Simulation summary

| Compound | Symmetry | Case | Functional | Remark | Result | measured |
|---|---|---|---|---|---|---|
| Y2Ir2In | Immm, orthorhombic | -3% equibiaxial strain in (100) | PET-OMAD-S (machine-learned potential) | - | E_strain 21.26 meV per atom; mean in-plane stress σ∥ (positive = tensile) -5.718 GPa | - |
| RbBa2TaO5 | Immm, orthorhombic | +0.8% equibiaxial strain in (010) | PBEsol | - | min. optical phonon freq. at Γ (imag. as negative) 47.74 cm^-1; mean high-frequency relative permittivity 4.202; directionally averaged long-wavelength refractive index 2.050 | - |
| CaZrHf2O7 | C2, monoclinic | (001) plane strained biaxially by +2%, remaining dimensions unchanged | revM06 | - | calculated band-gap energy 7.57 eV | - |
| Pt2LiB | P-3m1, trigonal | - | HSE12s | - | density of states within about 0.2 eV of the Fermi energy 0.184 states/eV per atom; average Fermi velocity 7.345 10⁵ m/s | - |
| H4PbNCl3 | R3 | at 4 GPa | GW (G0W0@PBE) | - | calculated band-gap energy 3.85 eV | - |
| ordered In0.6Al0.4Sb0.4As0.6 | R3m, rhombohedral | +2% axial strain along [1-100] at fixed cross-section | HSE06 | - | E_strain 3.765 meV per atom; uniaxial stress (+ tensile, − compressive) 2.023 GPa | - |
| BaPtNi | Imma, orthorhombic | - | HSE06 | - | calculated band-gap energy 0.00 eV | - |
| TeSe2 | R-3m, rhombohedral | +2% equibiaxial strain in (0001) | r2SCAN+D3(BJ) | - | ε⊥ (normal to the (0001) plane) -1.831 % | - |
| Rh7Ga | Fm-3m, cubic | +2.4% axial strain along [001] at fixed cross-section | GFN1-xTB (tight binding) | - | min. optical phonon freq. at Γ (imag. as negative) 100.4 cm^-1 | - |
| GdScO3 | Pnma | - | SevenNet-l3i5 (machine-learned potential) | - | min. optical phonon freq. at Γ (imag. as negative) 70.86 cm^-1 | - |
| BaPd2Sn2 | C2/m, monoclinic | [100] axis strained uniaxially by +1.6% | optB88-vdW | - | density of states within about 0.2 eV of the Fermi energy 0.540 states/eV per atom | - |
| Ga4B3P7 | R3m | - | MS1 | doubtful: it includes the strain energy of another functional's geometry | formation enthalpy -0.21 eV per atom | - |
| BaPdH2 | R-3m, rhombohedral | - | r2SCAN | - | a 4.631 Å; cell length c 12.92 Å; theoretical density 5.104 g/cm3; nearest-neighbor distance averaged over all atoms 1.921 Å | - |
| ScIrNiIn | F-43m | - | MACE-MPA-0 (machine-learned potential) | - | min. optical phonon freq. at Γ (imag. as negative) 114.1 cm^-1 | - |
| CaPbF6 (calcium hexafluoroplumbate) | R-3, rhombohedral | - | PBEsol | doubtful: it relaxed to a cell whose proportions differ from the given one's by over 8% | cell volume per atom 18.5 Å^3/atom | - |
| NiTe (nickel(II) telluride) | R-3m, rhombohedral | [1-100] axis strained uniaxially by +2% | rVV10 | - | cell volume per atom 22.4 Å^3/atom | unstrained NiTe (P63/mmc): volume 18.15 Å³/atom (diffraction) |
| BaSrCa2O2S2 | P3m1 | - | r2SCAN | - | electron effective mass m* 0.39 m₀ | - |
| Pd2AgZn | Fm-3m, cubic | under 8 GPa pressure | BEEF-vdW | - | density of states within about 0.2 eV of the Fermi energy 0.199 states/eV per atom; average Fermi velocity 9.082 10⁵ m/s | - |
| ordered In2Sb0.5P0.5Bi | I-4, tetragonal | (001) plane strained biaxially by +3%, remaining dimensions unchanged | PBEsol | - | E_strain 16.67 meV per atom; mean in-plane stress σ∥ (positive = tensile) 2.483 GPa | - |
| YCuRh2C | P4/mmm, tetragonal | - | PBEsol | - | elastic tensor component C33 222.4 GPa; elastic tensor component C44 21.81 GPa; ν_VRH 0.398; longitudinal wave velocity of the polycrystalline aggregate 5.257 km/s; transverse sound velocity vt of the polycrystalline aggregate 2.164 km/s; elastic-constant Debye temperature TD 303.4 K | - |
| YLu2Cd3 | P-3m1 | - | PET-OMat-S (machine-learned potential) | - | transverse sound velocity vt of the polycrystalline aggregate 1.849 km/s; elastic-constant Debye temperature TD 209.1 K | - |
| CuBS2 | I-42d, tetragonal | - | revPBE0 | - | calculated band-gap energy 3.50 eV | band gap 3.61 eV (powder, UV-Vis diffuse reflectance) |
| Ni4AlAs3 | P-6m2, hexagonal | - | LDA | - | density of states within about 0.2 eV of the Fermi energy 0.567 states/eV per atom | - |
| BaPtAl2 | R3m, rhombohedral | - | MS2 | - | density of states within about 0.2 eV of the Fermi energy 0.710 states/eV per atom; average Fermi velocity 3.544 10⁵ m/s | - |